Computed values

Formula & Space group & System & measured & Method & Remark & Volume per atom [Å^3/atom] \\
\hline
GePb2C2 & R3m & - & - & GGA-PBEsol & - & 18 \\
ordered Si0.5Ge0.5O2 & P1 & at a pressure of 4 GPa & - & r²SCAN & - & 14 \\
SnGeSTe & Cm & - & - & GGA-PBEsol & doubtful: this method may have relaxed the cell to another structure than the given one & 25 \\
hexagonal diamond Si & - & - & Si (Fd-3m): volume = 20.02 Å³/atom (298 K, diffraction) & r²SCAN & - & 20 \\
Ir2NiSi6 & I4/mmm & - & - & GGA-PBEsol & - & 14 \\
Y2PtZn & P4/mmm & (001) plane strained biaxially by -0.5% & - & r²SCAN & - & 22 \\
Cs2CdHgH6 & Fm-3m & - & - & GGA-PBE & - & 16 \\
HfNbTi2O8 & Cm & +0.75% biaxial strain in the (001) plane & - & GGA-PBE & - & 13 \\
ordered Zr0.5Ti0.5Si2 & Amm2 & +0.5% uniaxial deformation along [010] & - & PET-OMAD-S (machine-learned potential) & - & 15 \\
Mg2CdCaSe4 & Cm & (001) plane strained biaxially by +2% & - & GGA-PBEsol & - & 29 \\
NbWSe2Te2 & P-6m2 & - & - & rev-vdW-DF2 & - & 23 \\
IrCoGeSi & P21 & -0.75% uniaxial deformation along [100] & - & PET-OMat-S (machine-learned potential) & - & 13 \\
NbReS2Se2 & P-6m2 & -1% uniaxial strain along [1-100] & - & rev-vdW-DF2 & - & 20 \\
MgTe & F-43m & - & MgTe (P63mc): volume = 32.42 Å³/atom (diffraction) & AM05 & - & 34 \\
Pt2HgTe3 & P-3m1 & - & - & GGA-PBEsol & - & 24 \\
CaPbTe2 & P4/mmm & - & - & PET-OMAD-S (machine-learned potential) & - & 32 \\